Simulation summary

LDA run on InSe (space group P63/mmc) finished: average DOS within approximately ±0.2 eV of the Fermi level = 0.323 states/eV per atom, mean magnitude of the group velocity on the Fermi surface = 7.866 10⁵ m/s
SevenNet-0 (machine-learned potential) run on Mg2TiSiO6 (space group R3) finished: cell volume per atom = 9.8 Å3/atom
MACE-MPA-0 (machine-learned potential) run on ordered Ba0.5Ca0.5NbO3 (space group Pmm2, no. 25) finished: lowest zone-center optical phonon frequency (negative if imaginary) = -85.19 1/cm
PBEsol run on RbPbI2Br (space group Pmmm, no. 47), 3 GPa (remark: doubtful) finished: electron band mass = 0.21 m0
r2SCAN run on BaSr2Hf3O9 (space group P4/mmm, no. 123) finished: theoretical density = 7.824 g/cm³, average nearest-neighbor distance ⟨dNN⟩ = 2.225 Å, a = 4.125 Å, cell length c = 12.38 Å, average Hf-site bond length (6 nearest neighbors) = 2.062 Å
PBE run on rutile niobium dioxide (space group P42/mnm, no. 136) finished: a = 4.962 Å, cell length c = 2.919 Å, theoretical density = 5.773 g/cm³, average nearest-neighbor distance ⟨dNN⟩ = 2.030 Å [lab value: a = 4.82, c = 2.98 Å (C4 (rutile type)), density 5.9 g/cm³ (rutile type)]
LAK run on Cr2AlNbS6 (space group R3, no. 146) finished: average DOS within approximately ±0.2 eV of the Fermi level = 0.255 states/eV per atom, spin polarization P close to the Fermi level = -99.95 %, maximum local spin moment = 2.802 Bohr magnetons
r2SCAN run on Fe3Si (space group Fm-3m), at 5 GPa finished: magnetization M = 1.62 μB per atom [lab value: Fe3Si (Fm-3m) at ambient pressure: net moment 1.2 μB/atom (roughly)]
MACE-MPA-0 (machine-learned potential) run on Cr3P (space group I-4, no. 82), +1.5% (001) biaxial strain (remark: doubtful) finished: cell volume per atom = 11.5 Å3/atom
LDA run on V3Se4 (space group C2/m) finished: magnetization M = 0.25 μB per atom
PBE+D3(BJ) run on ordered NbS1.5Se0.5 (space group P3m1, no. 156) finished: average DOS within approximately ±0.2 eV of the Fermi level = 0.882 states/eV per atom, Voigt–Reuss–Hill shear modulus = 18.48 GPa, VRH Young's modulus = 49.86 GPa, c11 = 171.1 GPa, c12 = 60.00 GPa, c13 = 13.29 GPa
LDA run on zinc metastannate (space group C2/m, no. 12), uniaxial [001] strain of +3% finished: first-shell Zn bond distance (max.) = 1.996 Å, average lateral strain = -0.939 %
PET-OMAD-S (machine-learned potential) run on ordered In0.75Ga0.125Al0.125N (space group Pm, no. 6) finished: cell volume per atom = 14.4 Å3/atom
PBE run on TiPt3Si4 (space group Pm, no. 6) finished: cell volume per atom = 15.5 Å3/atom
TPSS run on HfMoN2O2 (space group C2/m, no. 12) (remark: doubtful: it includes the strain energy of another functional's geometry) finished: ΔHf = -1.56 eV atom⁻¹
r2SCAN run on ordered Ga0.5Al0.5As0.5Sb0.5 (space group R3m, no. 160) (remark: doubtful) finished: electron band mass = 0.22 m0